DFT results

Formula	Space group	Case	experiment	Method	Remark	Result
AgAlO2	P63/mmc	-	-	PBE	-	mean electronic relative permittivity 5.836; long-wavelength refractive index (mean over directions) 2.416; birefringence (extraordinary less ordinary index) -0.157
wurtzite AlN	P63mc	+3% biaxial strain in the (0001) plane	unstrained AlN (P63mc): electronic permittivity 4.6	PBEsol	-	mean electronic relative permittivity 4.659
ordered Ga$_{0.5}$Al$_{0.5}$N	P3m1, no. 156	-	Ga0.5Al0.5N (alloy, P63mc): electronic permittivity 4.4 (film, in the basal plane, infrared ellipsometry)	PBE	-	mean electronic relative permittivity 5.085; long-wavelength refractive index (mean over directions) 2.255; birefringence (extraordinary less ordinary index) 0.035
defect chalcopyrite HgAl$_2$Se$_4$	I$\bar{4}$, no. 82	(110) in-plane biaxial strain of -3%	-	PBEsol	doubtful	mean electronic relative permittivity 7.732; long-wavelength refractive index (mean over directions) 2.781
ordered Sc$_{0.5}$In$_{0.5}$N	P4/mmm, no. 123	-	-	PBEsol	doubtful	mean electronic relative permittivity 11.08; long-wavelength refractive index (mean over directions) 3.328
MgCdHgS$_3$	P3m1, no. 156	-	-	PBEsol	doubtful	mean electronic relative permittivity 6.939; long-wavelength refractive index (mean over directions) 2.634
Cd$_2$Zn$_2$S$_3$Se	P3m1, no. 156	-	-	PBEsol	doubtful	mean electronic relative permittivity 6.769; long-wavelength refractive index (mean over directions) 2.602
ordered Cd$_{0.5}$Zn$_{0.5}$S	P6$_3$mc, no. 186	(10$\bar{1}$0) in-plane biaxial strain of +1%	-	PBEsol	doubtful	mean electronic relative permittivity 6.271; long-wavelength refractive index (mean over directions) 2.504